First-principles data

Calculations on Gd2O3 (space group Ia-3) with HSE06 hybrid DFT yield a theoretical bandgap of 5.2 eV. Measurements on Gd2O3 (Ia-3) find a band gap of 5.5 eV.
Calculations on zirconium telluride (ZrTe4) (space group P4/mcc) with HSE06 hybrid DFT yield a theoretical bandgap of 0.0 eV.
Calculations on lithium thallium molybdenum oxide (LiTl3Mo2O8) (space group P6_3mc) with HSE06 hybrid DFT yield a theoretical bandgap of 4.7 eV.
Calculations on CuGaTeS (space group I212121) with HSE06 hybrid DFT yield a theoretical bandgap of 1.4 eV.
Calculations on orthorhombic magnesium germanium nitride with HSE06 hybrid DFT yield a theoretical bandgap of 4.2 eV. Experiment gives MgGeN2 (Pna21) a band gap of 4.28 eV (film, optical transmittance).
With HSE06 hybrid DFT, we obtain for potassium dithionate (space group P321) a theoretical bandgap of 7.1 eV.
With r2SCAN0, we obtain for yttrium copper tungsten oxide (YCuW2O8) (space group P2/c) a theoretical bandgap of 3.3 eV.
Calculations on sodium copper iodide (Na5CuI4) (space group I4/mmm) with r2SCAN+rVV10 yield a theoretical bandgap of 1.8 eV.